Simulation summary

Q: What does DFT (PBEsol) give for BaPd₂P₂ (P4/mmm, tetragonal)?
A: The cell volume per atom is 20 Å3/atom.

Q: What does WC give for Lu₂PtO₂ (I4/mmm, tetragonal)?
A: The cell volume per atom is 16 Å3/atom.

Task: estimate the DFT (PBEsol) result for Pt₃Si₂ (P-3m1, trigonal).
Answer: cell volume per atom 16 Å3/atom

Q: What does DFT (PBEsol) give for Si₃C (P3m1, trigonal) (at 5 GPa)?
A: The cell volume per atom is 14 Å3/atom.

Task: estimate the DFT (PBEsol) result for Ti₄RuPtSi₄ (C2/m, monoclinic).
Answer: cell volume per atom 15 Å3/atom

Q: What does DFT (r2SCAN) give for Hf₃TiP₄ (P3m1, trigonal) (at 5 GPa)?
A: The cell volume per atom is 17 Å3/atom.

Task: estimate the hybrid DFT (HSE06) result for BaAg₂SnTe₄ (I222, orthorhombic).
Answer: cell volume per atom 35 Å3/atom

Task: estimate the r²SCAN+D3(BJ) result for Sn3PtS4Se2Te2 (Cm).
Answer: cell volume per atom 25 Å3/atom

Q: What does WC give for NbPtCu4 (F-43m)?
A: The cell volume per atom is 13 Å3/atom.

Q: What does PET-OMat-S (machine-learned potential) give for Sr₈IrRu₃ (Pm-3m, cubic)?
A: The cell volume per atom is 32 Å3/atom.

Q: What does DFT (PBEsol) give for CaMg2NBi (P4/mmm)?
A: The cell volume per atom is 19 Å3/atom.

Q: What does DFT (r2SCAN) give for yttrium oxytelluride (I4/mmm, tetragonal) (at 10 GPa)?
A: The cell volume per atom is 17 Å3/atom.

Q: What does MACE-MPA-0 (machine-learned potential) give for Ti₂WPd (P4/mmm, tetragonal)?
A: The cell volume per atom is 16 Å3/atom.

Task: estimate the PBEsol+U+D3(BJ)-ATM result for sphalerite (zinc sulfide) (-2% uniaxial strain along [001]).
Answer: cell volume per atom 19 Å3/atom
In the lab, unstrained ZnS (F-43m) shows a volume of 19.84 Å³/atom (diffraction).

Q: What does r²SCAN0 give for stannite Cu₂HgSnTe₄?
A: The cell volume per atom is 30 Å3/atom.

Task: estimate the DFT (PBEsol) result for Hf₂N₂S (P-3m1, trigonal) (at 2 GPa).
Answer: cell volume per atom 14 Å3/atom